Compound, Symmetry, System, Method, Remark, Result, expt.
BeCdGe2Bi4, I-4, in the unit cell of BeCdSn2Bi4, PET-OMat-S (machine-learned potential), without LO-TO splitting, top zone-centre optical mode 341 cm^-1, -
Ta2Al3, C2/m, -, HISS, -, density of states within about 0.2 eV of the Fermi energy 0.271 states/eV per atom, -
CdY2Ag, P4/mmm, -, mBEEF, -, calculated band-gap energy 0.00 eV, -
SrPbO3, R-3, -, SevenNet-0 (machine-learned potential), without LO-TO splitting, top zone-centre optical mode 508 cm^-1, -
Pb4CdSTe4, R3m, strained +2.4% in shear between [11-20] and [1-100], DFT (PBEsol), -, calculated band-gap energy 0.39 eV, -
V4WC4, I4/m, -, RPA@r2SCAN, -, ΔE_f -0.44 eV/atom, -
AgH2N, P-42_1m, -, MVS, doubtful, directionally averaged hole effective mass (harmonic mean) 2.069 m₀, -
wurtzite CdS, P63mc, -2% uniaxial strain along [11-20], DFT (r2SCAN), -, calculated smallest direct gap 1.558 eV, unstrained CdS (P63mc): band gap 2.42 eV
Ga3BP4, P-4m2, -, MS0, -, ΔE_f -0.29 eV/atom, -
In2Ga3N2As3, Imm2, -, DFT (PBEsol), -, incompressibility 87 GPa, -
Mn3Ni2, Immm, -, optB86b-vdW, -, density of states within about 0.2 eV of the Fermi energy 1.626 states/eV per atom; highest spin moment of any atom 0.000 μ_B, -
Pt2Cu5Ni, I4/mmm, -, PET-OMAD-S (machine-learned potential), -, cell volume per atom 12.2 Å3/atom, -
geikielite (MgTiO3), R-3, uniaxial [0001] strain of -3%, HSE06+BSE, -, electron–hole binding energy of the lowest direct excitonic state 0.921 eV; energy of the lowest optically active exciton 4.370 eV; refractive index at 589 nm including excitonic effects 2.254, "unstrained MgTiO3 (geikielite (hexagonal), R-3): refractive index 2.19 (mean index)"
BeZn3Te4, P-4m2, +2.4% biaxial strain in the (100) plane, DFT (PBEsol), -, cell volume per atom 27.3 Å3/atom, -
GeHgSe2, R3m, -, DFT-LDA, -, elastic constant C13 16.62 GPa; elastic constant C33 73.69 GPa; elastic constant C44 22.32 GPa; ν (Hill average) 0.275, -
MgS2, Pa-3, "+2% biaxial strain in the (001) plane, other dimensions held", evGW@r2SCAN, -, calculated smallest direct gap 4.883 eV, -
NbAs, I4_1md, (110) plane strained biaxially by +1%, vdW-DF3-opt2, -, E_strained − E_unstrained 3.855 meV per atom; direction-averaged in-plane stress σ_ip (positive for tension) 3.785 GPa, -
YCuGa5, P4/mmm, -, DFT (r2SCAN), -, cell volume per atom 17.9 Å3/atom, -
Sc3Bi2AgSe8, R3m, -, DFT (PBEsol), without LO-TO splitting, top zone-centre optical mode 281 cm^-1, -
CdHfN2, R-3m, -, DFT (r2SCAN), -, calculated band-gap energy 0.90 eV, -
CoB2, Pmmn, -, DFT-LDA, -, cell volume per atom 7.5 Å3/atom, -
Na2BeS2, Ibam, -, DFT (PBEsol), -, electron effective mass m* 0.31 m₀, -
PbCdSn2Se4, C2/m, (010) plane strained biaxially by +1.5%, hybrid DFT (HSE06), -, a-axis length 14.16 angstrom; unit cell dimension b 4.197 angstrom; length of lattice vector c 7.508 angstrom; mass density 6.604 g/cm³; mean nearest-neighbor separation 2.900 angstrom; shortest Pb nearest-neighbour distance 3.059 angstrom, -
MnAlTe, F-43m, on the lattice of MnRhTe, DFT (r2SCAN), -, calculated band-gap energy 0.00 eV, -